Computed values

BiVO4 (space group #9) by PBE → calculated E_g 3.13 eV
CsNaPdH2 (space group #63) by evGW0 → calculated E_g 1.20 eV
Na2BaPb (space group #225) by HSE06 → calculated E_g 0.00 eV
NiMn2PN4 (space group #8) by r²SCAN → calculated E_g 0.27 eV
Sr2LuNbO6 double perovskite by GW (G₀W₀@r²SCAN) → calculated E_g 5.31 eV
Rb3Na2Gd5O10 (space group P-1) by HSE06 → calculated E_g 4.82 eV
LiScZr2S6 (space group #162) by HSE06 → calculated E_g 1.91 eV
HgGaCl4 (space group C2/m) by HSE06 → calculated E_g 3.67 eV
SrCdHf2S6 (space group P-31m) by HSE06 → calculated E_g 2.66 eV
La2PtGe6 (space group Cm) by r²SCAN → calculated E_g 0.00 eV
Rb2Y2SnSe5 (space group #11) by HSE06 → calculated E_g 1.42 eV
Tl2Cu2SnS4 (space group #21) by HSEsol → calculated E_g 1.51 eV [experiment: Tl2Cu2SnS4 (Ibam): band gap 1.4 eV (powder)]